Computed values

Q: What does DFT (PBEsol) give for Cs$_3$Au$_2$I in #71?
A: The computed E$_g$^dir is 2.714 eV.

Task: estimate the DFT (r2SCAN) result for In2AlPSb2 in P3m1.
Answer: enthalpy of formation -0.3 eV atom⁻¹

Task: estimate the PET-MAD-S 1.6 (machine-learned potential) result for AgLa$_2$Zn$_3$Al$_4$ in #115.
Answer: bulk modulus K 76 GPa

Q: What does PBEsol+DMFT give for AlHf$_2$Ti in #123?
A: The computed energy band gap is 0.0 eV.

Task: estimate the SevenNet-0 (machine-learned potential) result for MnPt2Ga in P4/mmm (remark: not the ground state; without LO-TO splitting).
Answer: top zone-centre optical mode 164 cm-1

Task: estimate the DFT (PBEsol) result for Fr2CuAgS4 in Amm2 (remark: doubtful).
Answer: ε$_∞$ (isotropic average) 5.735 and n$_∞$ (orientational average) 2.395

Task: estimate the DFT (r2SCAN) result for CaSc2Cu3 in P4/mmm.
Answer: enthalpy of formation -0.2 eV atom⁻¹

Q: What does GW (G0W0 from r²SCAN) give for ordered GaSb$_{0.2}$As$_{0.8}$ in #119?
A: The computed energy band gap is 1.2 eV.

Q: What does PET-OMat-S (machine-learned potential) give for Cd3MgS2Se2 in P3m1 (remark: without LO-TO splitting)?
A: The top zone-centre optical mode is 295 cm-1.

Task: estimate the hybrid DFT (HSE06) result for SrRuCdH$_6$ in #160.
Answer: computed E$_g$^dir 3.686 eV

Task: estimate the hybrid DFT (HSE06) result for ordered Sn$_{0.25}$Si$_{0.75}$ in #44 (+1.6% uniaxial strain parallel to [001]) (remark: without LO-TO splitting).
Answer: top zone-centre optical mode 475 cm-1

Q: What does DFT (PBEsol) give for ZnSe (zinc selenide) (ε$_{biax}$ = +1% in the (110) plane)?
A: The strain-induced change in total energy is 1.511 meV per atom and the avg. in-plane stress (+ = tension) is 1.187 GPa.

Task: estimate the r²SCAN+SOC result for MgRh$_2$In in #225.
Answer: computed energy band gap 0.0 eV

Q: What does DFT (PBEsol) give for Mg$_3$BN$_3$ (magnesium boron nitride) in #123 ((001) in-plane biaxial strain of +3%, no out-of-plane cell relaxation)?
A: The strain-induced change in total energy is 16.12 meV per atom and the avg. in-plane stress (+ = tension) is 7.560 GPa.

Task: estimate the DFT-LDA result for CsBr$_3$ (cesium tribromide) in #166.
Answer: computed E$_g$^dir 2.014 eV

Task: estimate the LC-ωPBE result for A-type yttrium oxide in #164.
Answer: computed energy band gap 11.3 eV
In the lab, Y2O3 (bixbyite, Ia-3) shows a band gap of 5.5 eV.

Task: estimate the PET-OMat-S (machine-learned potential) result for BaGaSi in #187.
Answer: average volume per atom 27 Å^3/atom

Task: estimate the hybrid DFT (HSE06) result for Bi2SiO5 in Cmc21.
Answer: computed E$_g$^dir 4.032 eV

Task: estimate the DFT (PBEsol) result for YSc$_2$In$_3$Te$_4$S$_2$ in #5.
Answer: average volume per atom 28 Å^3/atom

Task: estimate the DFT (PBEsol) result for YLuO$_2$H$_2$ in #115.
Answer: bulk modulus K 139 GPa

Q: What does DFT (r2SCAN) give for Ru$_2$Al$_3$ in #139 (+1% uniaxial strain parallel to [100])?
A: The lowest optical-branch frequency at the BZ center (negative for an imaginary mode) is 146.6 cm-1.

Q: What does HSEsol+SOC give for ordered Hf$_{0.5}$Zr$_{0.5}$O$_2$ in #88?
A: The computed E$_g$^dir is 5.963 eV.

Task: estimate the DFT (r2SCAN) result for Mo2RuNi in Pmm2.
Answer: D(E) averaged from about 0.2 eV below to about 0.2 eV above E$_F$ 0.970 states/eV per atom, mean Fermi speed 3.609 10⁵ m/s, ħω_p (directional average) 5.596 eV and direction-averaged ρλ 6.962 10⁻¹⁶ Ω m²

Task: estimate the PBEsol+SOC result for NaICl$_6$ in #148.
Answer: arithmetic mean of the Voigt and Reuss shear moduli 5.24 GPa, E$_{VRH}$ 13.55 GPa, elastic stiffness c11 17.60 GPa, elastic stiffness c12 5.94 GPa and elastic stiffness c13 7.65 GPa

Q: What does hybrid DFT (HSE06) give for WAlO4 in Cmmm (+2.4% biaxial strain in the (010) plane)?
A: The lowest optical-branch frequency at the BZ center (negative for an imaginary mode) is 114.0 cm-1.

Q: What does DFT-LDA give for Mg$_2$YAg$_3$ in #123?
A: The average volume per atom is 19 Å^3/atom.

Q: What does PET-MAD-S 1.6 (machine-learned potential) give for SnZrCl$_6$ in #148 (remark: without LO-TO splitting)?
A: The top zone-centre optical mode is 323 cm-1.

Task: estimate the TM result for NiAs-type scandium monotelluride (-1.5% uniaxial strain parallel to [11$\bar{2}$0]).
Answer: average volume per atom 25 Å^3/atom

Q: What does DFT (PBEsol) give for VSiO2 in R-3m?
A: The enthalpy of formation is -1.8 eV atom⁻¹.

Task: estimate the DFT (r2SCAN) result for Ta2V2GeSi in P4mm (remark: without LO-TO splitting).
Answer: top zone-centre optical mode 424 cm-1

Task: estimate the DFT (PBEsol) result for IrCu$_2$ in #164.
Answer: enthalpy of formation 0.1 eV atom⁻¹

Q: What does DFT (PBEsol) give for BaPtBiO$_6$ in #149 (-1% uniaxial strain parallel to [11$\bar{2}$0]) (remark: without LO-TO splitting)?
A: The top zone-centre optical mode is 630 cm-1.